[GGA-PBEsol] Ni4AuCuSn2 in Amm2, -1% uniaxial strain along [100]: mean atomic volume = 13.6 Å³/atom
[SevenNet-l3i5 (machine-learned potential)] intermetallic IrCo5 in Amm2: mean atomic volume = 11.6 Å³/atom
[MACE-MPA-0 (machine-learned potential)] CrSe in P63/mmc (remark: not the ground state): mean atomic volume = 19.1 Å³/atom [observed: volume = 17.69 Å³/atom (diffraction)]
[GGA-PBE] rhombohedral tricalcium silicate: mean atomic volume = 14.0 Å³/atom [observed: volume = 13.10 Å³/atom (diffraction)]
[LDA] TaTi3Te8 in P-3m1: mean atomic volume = 24.7 Å³/atom
[GGA-PBEsol] ordered Cd0.4Hg0.4Zn0.2Te in R3m: mean atomic volume = 33.1 Å³/atom
[GGA-PBEsol] ScMn2Sb2 in P-3m1, -1.2% biaxial strain in the (0001) plane: mean atomic volume = 20.9 Å³/atom
[rigid-ion Morse (force field)] ordered Zn2Sn0.5Si0.5O4 in F-43m: mean atomic volume = 10.5 Å³/atom
[PBE+U] Na3FeO3 in P21/c: mean atomic volume = 14.1 Å³/atom [observed: volume = 13.73 Å³/atom (diffraction)]
[GGA-PBEsol] TiSi (titanium monosilicide) in Cmmm, biaxial ε∥ = +3%, (001) plane: mean atomic volume = 14.7 Å³/atom
[r²SCAN] Ti (titanium) in Im-3m: mean atomic volume = 17.2 Å³/atom [observed: volume = 17.68 Å³/atom (298 K, diffraction)]
[PBE+D3] NaInCl4 (sodium tetrachloroindate) in C2/m: mean atomic volume = 26.0 Å³/atom
[GGA-PBE] ordered CoGa0.5Al0.5 in P4/mmm: mean atomic volume = 11.9 Å³/atom
[MACE-MPA-0+D3(BJ) (machine-learned potential)] HfPtSe4 in P2/m, +1% biaxial strain in the (100) plane: mean atomic volume = 22.9 Å³/atom
[MACE-MPA-0 (machine-learned potential)] lanthanum cobalt antimonide LaCoSb3 in C2/m: mean atomic volume = 25.1 Å³/atom
[GGA-PBE] thortveitite-type zinc pyrophosphate: mean atomic volume = 11.2 Å³/atom [observed: Zn2P2O7 (C2/c): volume = 10.96 Å³/atom (diffraction)]
[GGA-PBE] TaCaSbO6 in F-43m: mean atomic volume = 13.8 Å³/atom
[GGA-PBE] ordered Si0.5Sn0.5 in Cm, biaxial ε∥ = -2%, (010) plane: mean atomic volume = 27.3 Å³/atom
[GGA-PBEsol] Ni2SiO4 in Fd-3m, +2.4% biaxial strain in the (111) plane: mean atomic volume = 9.4 Å³/atom [observed: unstrained Ni2SiO4 (Fd-3m): volume = 9.30 Å³/atom (293 K, diffraction)]
[non-SCC DFTB (tight binding)] alpha-cristobalite silica: mean atomic volume = 13.5 Å³/atom [observed: volume = 14.40 Å³/atom (338 K, diffraction)]
[PET-OMat-S (machine-learned potential)] intermetallic Nb2Cu3Ag in R-3m: mean atomic volume = 15.0 Å³/atom
[MACE-MPA-0 (machine-learned potential)] V4CN3 in P3m1, -2.25% uniaxial strain parallel to [11-20] (remark: doubtful: it relaxed to a cell whose proportions differ from the given one's by over 8%): mean atomic volume = 10.7 Å³/atom
[GGA-PBEsol] Ni3GeSi2 in P21/m, biaxial ε∥ = -1%, (001) plane: mean atomic volume = 11.7 Å³/atom
[GGA-PBE] intermetallic BiSn in Fm-3m, -1% uniaxial strain parallel to [110]: mean atomic volume = 32.3 Å³/atom